Simulation summary

When Rb2PtF5 (#123) is calculated with PET-MAD-S 1.6 (machine-learned potential), the frequency of the lowest Γ-point optical mode (negative values denote imaginary frequencies) is 54.20 1/cm.

When Hf2CrPt (#123) is calculated with DFT-HSE06, the mean atomic volume is 18 Å³ per atom.

We ran EAM (force field) on ZrFePt4 (#216) and found that its shear modulus (VRH average) is 53.60 GPa, its polycrystalline Young's modulus (Hill) is 147.8 GPa, its second-order elastic constant C11 is 278.1 GPa, its second-order elastic constant C12 is 166.6 GPa, its second-order elastic constant C44 is 52.21 GPa and its Poisson's ratio (Voigt–Reuss–Hill average) is 0.379.

We ran DFT-HSE06 on Pt7Ni (#225) (ε_[111] = -2%, uniaxial) and found that its density of states within about 0.2 eV of the Fermi energy is 0.565 states/eV per atom, its spin polarization near the Fermi level is -7.72 % and its highest spin magnetic moment among all atomic sites is 1.520 Bohr magnetons.

When NaNCO (#8) is calculated with r2SCAN+rVV10, the E_f is -1.0 eV per atom.

We ran Stillinger-Weber (force field) on Cd3Hg2Se4Te (R3m) and found that its second-order elastic constant C44 is 20.90 GPa, its Poisson's ratio (Voigt–Reuss–Hill average) is 0.301, its v_L (polycrystal) is 3.436 km s⁻¹, its S-wave velocity of the polycrystalline material is 1.833 km s⁻¹ and its elastic Debye temperature θ_D is 198.4 K.

In experiments on unstrained RuO2 (P42/mnm), the volume is 10.46 Å³/atom (diffraction). When rutile-type ruthenium dioxide (+0.5% biaxial strain parallel to (110)) is calculated with DFT-PBEsol, the mean atomic volume is 10 Å³ per atom.

We ran DFT-r2SCAN on AgZrP2 (#129) and found that its E_f is -0.7 eV per atom.

We ran r2SCAN+rVV10 on BiSbAs2 (#160) and found that its mean atomic volume is 28 Å³ per atom.

We ran r2SCAN+D3(BJ) on ZrSn2Te6 (P-3m1) and found that its second-order elastic constant C44 is 7.88 GPa and its Poisson's ratio (Voigt–Reuss–Hill average) is 0.277.

When C10H12N2O8Te2 (P-1) is calculated with HSE06+D3, the crystal density is 2.426 g/cm^3, the mean nearest-neighbour distance is 1.259 Å, the lattice constant a is 6.525 Å, the unit-cell parameter b is 7.214 Å, the c-axis lattice parameter is 8.587 Å and the mean Te-site bond distance (CN = 3) is 1.825 Å.

When BaTa2As2O11 (#166) is calculated with DFT-r2SCAN, the calculated min. direct gap is 3.251 eV.

We ran r2SCAN+rVV10 on WPtS4 (#10) and found that its mean W-site bond distance (CN = 6) is 2.415 Å.

We ran DFT-r2SCAN on ordered Zn0.5Hg0.5Se0.5Te0.5 (#156) and found that its calculated band-gap energy is 0.0 eV.

When CrFe2AuN (#123) is calculated with mBEEF (remark: doubtful), the mean atomic volume is 12 Å³ per atom.

When ordered In0.25Al0.75As0.25Sb0.75 (#25) is calculated with MACE-MPA-0 (machine-learned potential), the elastic Debye temperature θ_D is 247.3 K.

We ran DFT-PBEsol on ordered In0.8Al0.2As (#8) (+1.5% biaxial strain parallel to (100)) and found that its mean atomic volume is 28 Å³ per atom.

When ZrTaMo2S8 (Pmm2) (+1% biaxial strain in the (010) plane) is calculated with r2SCAN+rVV10, the maximum distance from Zr to its first-shell neighbors is 2.603 Å and the out-of-plane strain normal to (010) is -0.406 %.

When Ba2Rh2Zn (#71) is calculated with mBEEF, the density of states within about 0.2 eV of the Fermi energy is 0.372 states/eV per atom.

We ran SevenNet-l3i5 (machine-learned potential) on NaScO2 (R-3m) (remark: doubtful: the cell is unstable against strain in DFT) and found that its second-order elastic constant C11 is 192.3 GPa, its second-order elastic constant C12 is 59.49 GPa, its second-order elastic constant C13 is 22.20 GPa, its second-order elastic constant C33 is 252.9 GPa and its second-order elastic constant C44 is -25.21 GPa.

Measurements on MnCoGe (hexagonal Ni2In-type, P63/mmc) find an ordered moment of 2.4 μB (for Mn, NMR). When MnCoGe (#194) (ε_[11-20] = -2.25%, uniaxial) is calculated with DFT-r2SCAN, the density of states within about 0.2 eV of the Fermi energy is 0.396 states/eV per atom, the spin polarization near the Fermi level is -3.44 % and the highest spin magnetic moment among all atomic sites is 3.646 Bohr magnetons.

We ran PET-OMat-S (machine-learned potential) on KYFeCl6 (#149) and found that its E_f is -1.9 eV per atom.

We ran DFT-HSE06 on wurtsalt ZnZrN2 (#156) and found that its mean atomic volume is 12 Å³ per atom.

We ran DFT-PBEsol on ordered Sn0.5Ge0.5Sc2Se4 (#160) and found that its electron band mass is 0.81 mₑ.

When C2H3AgClN (P21/m) is calculated with DD-PBE0, the calculated band-gap energy is 5.5 eV.

We ran DFT-HSE06 on ordered MgMnS1.5Te0.5 (#160) (keeping the Mg2Hg2S3Te lattice) and found that its mean nearest-neighbour distance is 2.534 Å and its mean Mn-site bond distance (CN = 4) is 2.542 Å.

We ran DFT-HSE06 on Ba2Mn2O5 (#123) (remark: not the ground state) and found that its magnetic moment per atom is 0.9 μB/atom.

When BaFeRhO6 (P312) is calculated with DFT-HSE06 (remark: doubtful), the highest spin magnetic moment among all atomic sites is 2.732 Bohr magnetons.

When CrRu2Ni9 (#123) is calculated with DFT-PBEsol, the S-wave velocity of the polycrystalline material is 3.326 km s⁻¹ and the elastic Debye temperature θ_D is 497.5 K.

We ran DFT-PBEsol on VSe2 (P42/mnm) and found that its mean atomic volume is 20 Å³ per atom.

When ScBiIn2O6 (#187) is calculated with LAK, the electron band mass is 0.49 mₑ.

We ran DFT-r2SCAN on CrAl2Mo2C5 (#160) and found that its density of states within about 0.2 eV of the Fermi energy is 0.459 states/eV per atom, its spin polarization near the Fermi level is 16.59 % and its highest spin magnetic moment among all atomic sites is 2.100 Bohr magnetons.